With evGW@r²SCAN, we obtain for monoclinic ZrO₂ (+4.5% shear strain between [010] and [100]) a calculated electronic band gap of 5.87 eV. In the lab, unstrained ZrO2 (P21/c) shows a band gap of 5.5 eV.
Calculations on C₄H₁₀Cl₂N₁₀Zn (space group C2/c, monoclinic) (at 4 GPa) with rVV10 yield a calculated electronic band gap of 4.13 eV.
With HSE06, we obtain for α-Ti₃AlC₂ (+1.5% shear strain between [1-100] and [0001]) a calculated electronic band gap of 0.00 eV. In experiments on unstrained Ti3AlC2 (MAX phase, P63/mmc), the band gap is 0 eV (a metal, no gap).
With QSGW, we obtain for Cl (space group Cmce) (+0.75% uniaxial strain along [100]) (remark: doubtful: the step to a band edge, which was taken from another method's bands, may not hold here) a calculated electronic band gap of 7.43 eV.
Calculations on NbCu₂ (space group I4/mmm, tetragonal) with LDA yield a calculated electronic band gap of 0.00 eV.
Calculations on C₄H₆I₂N₂Zn (space group Cmcm, orthorhombic) with rVV10 yield a calculated electronic band gap of 3.61 eV.
Calculations on C₁₀H₄Bi₂S₂ (space group P2₁/c, monoclinic) (+2% biaxial strain in the (001) plane) with HSE06+D3(BJ) (remark: doubtful) yield a calculated electronic band gap of 0.47 eV.
With MGGAC, we obtain for HfS₂Br₂ (space group C2/m, monoclinic) (+3% biaxial strain in the (001) plane) a calculated electronic band gap of 2.07 eV.
With PBEsol, we obtain for CoRuNi2Cu8 (space group I4/mmm) a calculated electronic band gap of 0.00 eV.
With r²SCAN, we obtain for CrRuFe2P4 (space group Pm) a calculated electronic band gap of 0.00 eV.
Calculations on Fe₃CoPd₂Ni₆ (space group P4mm, tetragonal) (+1.5% biaxial strain in the (110) plane, other dimensions held) with HSE06 yield a calculated electronic band gap of 0.00 eV.
With HSE06, we obtain for elpasolite Cs₂NaYbCl₆ (+2.4% biaxial strain in the (001) plane, other dimensions held) (remark: 4f levels left out) a calculated electronic band gap of 6.58 eV. Measurements on Cs2NaYbCl6 (Fm-3m) find an optical gap of 4.12 eV (nanostructure, UV-vis absorption).
Calculations on BaSbH (space group P1, triclinic) (-1.5% biaxial strain in the (010) plane) with PBEsol yield a calculated electronic band gap of 0.29 eV.
With HSE12, we obtain for Cs₂NaLi₂Br₅ (space group P1, triclinic) a calculated electronic band gap of 5.79 eV.
With LAK, we obtain for Ti₂CoPtSi₂ (space group R3m, rhombohedral) a calculated electronic band gap of 0.00 eV.
With HSE06, we obtain for K2ZnGeSe4 (space group P4/nbm) (on the lattice of Rb2ZnGeSe4) a calculated electronic band gap of 2.43 eV.